Simulation summary

K3Ta2NbO9 (space group No. 123) was studied in PBEsol, where its lattice constant a equals 3.986 Å and its lattice constant c equals 11.96 Å.
Mn_Si (site 2 of 5) in Si5Ge3Sn2 (space group No. 160) (doped with 6.67% manganese) was studied in PBE, where its lattice constant a equals 4.104 Å, its lattice constant c equals 49.93 Å, its mean distance from the doped site to its 4 nearest neighbours equals 2.453 Å and its change in volume per atom equals 0.096 %.
Sb_Ge (site 3 of 5) in Ge7Si (space group No. 12) (doped with 7.14% antimony) was studied in PBEsol, where its lattice constant a equals 11.31 Å, its lattice constant b equals 8.036 Å, its lattice constant c equals 8.244 Å, its mean distance from the doped site to its 4 nearest neighbours equals 2.655 Å and its change in volume per atom equals 3.861 %.
Within PBEsol, CdSiCS (space group No. 156) is found to have a lattice constant a of 3.333 Å, a lattice constant c of 6.425 Å, a density of 4.959 g/cm³, a mean distance to the nearest neighbour of 2.083 Å and a shortest distance between two atoms of 1.979 Å.
ZrSnTe4 (space group No. 10) was studied in PBE+D3(BJ), where its lattice constant a equals 6.366 Å, its lattice constant b equals 3.913 Å and its lattice constant c equals 7.349 Å.
Within PBEsol, O_N (site 1 of 2) in β-NaFeO2-type magnesium silicon nitride (on 1 of 16 sublattice sites) is found to have a lattice constant a of 5.295 Å, a lattice constant b of 6.501 Å, a lattice constant c of 5.025 Å, a mean distance from the doped site to its 2 nearest neighbours of 1.809 Å and a change in volume per atom of 1.456 %.
Within r2SCAN, P_O in zinc chromite (ZnCr2O4) (space group No. 141) (on 1 of 16 sublattice sites) is found to have a lattice constant a of 5.986 Å, a lattice constant c of 8.338 Å, a mean distance from the doped site to its 4 nearest neighbours of 2.247 Å and a change in volume per atom of 3.840 %.
Within PBEsol, In_Ge in GeCu2O4 (space group No. 70) (on 1 of 4 sublattice sites) is found to have a lattice constant a of 7.871 Å, a lattice constant b of 7.896 Å, a lattice constant c of 10.12 Å, a mean distance from the doped site to its 4 nearest neighbours of 2.071 Å and a change in volume per atom of 2.546 %.
Within PBE, Ga_Si (site 2 of 3) in Ge7Si3 (space group No. 8) (on 1 of 9 sublattice sites) is found to have a lattice constant a of 6.972 Å, a lattice constant b of 4.029 Å, a lattice constant c of 16.49 Å, a mean distance from the doped site to its 4 nearest neighbours of 2.464 Å and a change in volume per atom of 0.594 %.
TiNbCN (space group No. 160) was studied in PBE, where its lattice constant a equals 3.087 Å and its lattice constant c equals 15.26 Å.
Within PBE, Li2CuS2 (space group P-4m2) (under -1.5% of biaxial strain in the (001) plane (on the ordered crystal's own axes)) is found to have a lattice constant a of 3.753 Å and a lattice constant c of 5.981 Å.
Within PBE, W_Ta (site 1 of 2) in Ta4NbC5 (space group No. 166) (doped with 8.33% tungsten) is found to have a lattice constant a of 3.162 Å, a lattice constant c of 38.76 Å, a mean distance from the doped site to its 6 nearest neighbours of 2.229 Å and a change in volume per atom of -0.464 %.
BaCuF4 (space group No. 36) was studied in PBEsol, where its lattice constant a equals 4.240 Å, its lattice constant b equals 14.26 Å and its lattice constant c equals 5.679 Å. As measured, BaCuF4 (Cmc21) has a = 4.476, b = 13.972, c = 5.551 Å (diffraction, on the paper's own axes).
Within PBEsol, Sb substituting for Sn in SnSi2Ge3 (space group Cm) (1 in 5) is found to have a lattice constant a of 7.024 Å, a lattice constant b of 12.19 Å, a lattice constant c of 4.038 Å, a mean distance from the doped site to its 4 nearest neighbours of 2.666 Å and a change in volume per atom of 0.311 %.
GeSi3 (space group No. 164) was studied in r2SCAN, where its lattice constant a equals 3.868 Å and its lattice constant c equals 12.77 Å.
CdAl2SnSb4 (space group No. 8) was studied in PBEsol, where its lattice constant a equals 14.84 Å, its lattice constant b equals 4.478 Å, its lattice constant c equals 7.740 Å, its density equals 5.061 g/cm³, its mean distance to the nearest neighbour equals 2.697 Å and its β of the conventional cell equals 99.93 °.
Within PBE, HgZnO2 (space group No. 65) is found to have a lattice constant a of 8.061 Å, a lattice constant b of 9.301 Å, a lattice constant c of 3.398 Å, a density of 7.768 g/cm³, a mean distance to the nearest neighbour of 2.065 Å and a shortest distance between two atoms of 1.985 Å.
Al_Ga in wurtzite gallium nitride (space group No. 186) (on 1 of 18 sublattice sites) was studied in PBEsol, where its lattice constant a equals 3.177 Å, its lattice constant c equals 5.175 Å, its mean distance from the doped site to its 4 nearest neighbours equals 1.900 Å and its change in volume per atom equals -0.437 %.
Bi_Ta in Ta2Nb3C5 (space group No. 166) (on 1 of 8 sublattice sites) was studied in r2SCAN, where its lattice constant a equals 3.193 Å, its lattice constant c equals 38.93 Å, its mean distance from the doped site to its 6 nearest neighbours equals 2.357 Å and its change in volume per atom equals 2.337 %.
Within r2SCAN+rVV10, H2CrO2 (space group No. 36) (remark: not the ground state) is found to have a lattice constant a of 3.046 Å, a lattice constant b of 10.51 Å, a lattice constant c of 5.575 Å, a density of 3.199 g/cm³, a mean distance to the nearest neighbour of 1.183 Å and a mean spacing of the layers of 5.257 Å.
Within PBE, Ru_Co (site 3 of 4) in Co8GeSi7 (space group No. 146) (doped with 12.5% ruthenium) is found to have a lattice constant a of 6.353 Å, a lattice constant c of 15.65 Å, a mean distance from the doped site to its 13 nearest neighbours of 2.608 Å and a change in volume per atom of 3.066 %.
Within PBE, As_N (site 4 of 4) in AlInN2 (space group No. 8) (on 1 of 16 sublattice sites) is found to have a lattice constant a of 12.46 Å, a lattice constant b of 3.369 Å, a lattice constant c of 5.908 Å, a mean distance from the doped site to its 4 nearest neighbours of 2.405 Å and a change in volume per atom of 4.597 %.
Within PBE, HfTiSi2 (space group P21/m) is found to have a lattice constant a of 5.141 Å, a lattice constant b of 3.713 Å, a lattice constant c of 6.750 Å and a β of the conventional cell of 90.96 °.
Within PBEsol, Ga4SbAs3 (space group No. 215) is found to have a lattice constant a of 5.799 Å.
Within PBE, trigonal cesium antimony bromide (space group No. 164) is found to have a lattice constant a of 8.141 Å, a lattice constant c of 9.947 Å, a density of 3.960 g/cm³, a mean distance to the nearest neighbour of 3.043 Å and a mean distance from Sb to its 6 nearest neighbours of 2.835 Å. Experiment gives it a = 7.93, c = 9.716 Å.
Within PBEsol, Ga_Pt (next to 3 S and 3 Se) in a sheet of Pt4S4TeSe3 (doped with 25% gallium) is found to have a lattice constant a of 7.212 Å, a height between the outermost atoms of 2.820 Å, a mean distance from the doped site to its 6 nearest neighbours of 2.538 Å and a change in area per atom of -2.114 %.
Zn substituting for Cu in AgCuS (space group Cmcm) (1 in 8) was studied in PBE, where its lattice constant a equals 3.936 Å, its lattice constant b equals 6.907 Å, its lattice constant c equals 8.728 Å, its mean distance from the doped site to its 3 nearest neighbours equals 2.320 Å and its change in volume per atom equals 3.141 %.
CoSn2 (space group I4/mcm) was studied in PBEsol, where its lattice constant a equals 6.273 Å and its lattice constant c equals 5.409 Å. When it is measured, a = 6.361, c = 5.452 Å (C16 (CuAl2 type), X-ray diffraction).
CaMn2Ge2 (space group I4/mmm) was studied in PBEsol, where its lattice constant a equals 3.941 Å, its lattice constant c equals 10.80 Å, its density equals 5.841 g/cm³, its mean distance to the nearest neighbour equals 2.536 Å and its shortest distance between two atoms equals 2.398 Å. As measured, it has a = 4.153, c = 10.864 Å (270 K, neutron powder diffraction).
Bi_Te (next to 3 W) in WMoTe4 (space group No. 187) (on 1 of 16 sublattice sites) was studied in rev-vdW-DF2, where its lattice constant a equals 3.525 Å, its mean distance from the doped site to its 3 nearest neighbours equals 2.883 Å and its change in volume per atom equals 0.101 %.
WZ indium arsenide was studied in LDA, where its lattice constant a equals 4.242 Å, its lattice constant c equals 6.977 Å, its density equals 5.794 g/cm³, its mean distance to the nearest neighbour equals 2.602 Å and its shortest distance between two atoms equals 2.602 Å. As measured, InAs (P63mc) has a = 4.274 Å (wurtzite). As measured, InAs (cubic, F-43m) has a density of 5.67 g/cm³ (298 K).
In_Zn (next to 4 S) in CdZnSSe (space group No. 156) (doped with 12.5% indium) was studied in PBE, where its lattice constant a equals 4.159 Å, its lattice constant c equals 13.60 Å, its mean distance from the doped site to its 4 nearest neighbours equals 2.657 Å and its change in volume per atom equals 2.642 %.